Computed values

1. AlPO4 tridymite in P63mc, hexagonal: PBE formation energy -2.6 eV per atom [experiment: AlPO4 (P3221): formation enthalpy = -1734 kJ/mol (298.15 K, HF solution calorimetry of Juza et al.)]
2. ZrTa2Ni9 in I4/mmm, tetragonal: r2SCAN formation energy -0.4 eV per atom
3. Ag3AsSe3 in R3c, rhombohedral: r2SCAN+rVV10 formation energy -0.1 eV per atom [experiment: formation enthalpy = -101.8 kJ/mol (powder, 298 K, EMF with solid electrolyte)]
4. K2YIO6 in Fm-3m, cubic: PBE formation energy -1.7 eV per atom
5. CaNi2Zn3 in P6/mmm, hexagonal, non-spin-polarized: r2SCAN formation energy -0.3 eV per atom
6. NaCuS in P4/nmm, tetragonal: PBE formation energy -0.6 eV per atom
7. Ca9Si3Sb2 in I-4m2, tetragonal: r2SCAN formation energy -0.7 eV per atom
8. KZn4Sb3O12 in R3, rhombohedral: PBE formation energy -1.5 eV per atom
9. Sr2FePtO6 in R-3: r2SCAN formation energy -2.0 eV per atom
10. La6PtI10 in P-1, triclinic: r2SCAN+rVV10 formation energy -1.6 eV per atom
11. terlinguaite (Hg2OCl): HSE06 formation energy -0.5 eV per atom
12. KAlSiO4 in R3, rhombohedral: r2SCAN formation energy -3.0 eV per atom [experiment: KAlSiO4 (kalsilite, P63): formation enthalpy = -2131.4 kJ/mol, or -3.1557 eV/atom (298.15 K)]
13. BaLa3O4Cl4 in P4mm: PBE formation energy -2.8 eV per atom
14. C2SF6 in P21/m, monoclinic: r2SCAN+D4 formation energy -1.1 eV per atom
15. Mn2Ga2S5 in P-3m1, trigonal: r2SCAN formation energy -0.9 eV per atom
16. Sm2O3 in P6322, hexagonal: r2SCAN formation energy -3.3 eV per atom [experiment: Sm2O3 (phase not stated): formation enthalpy = -1833 kJ/mol (298 K)]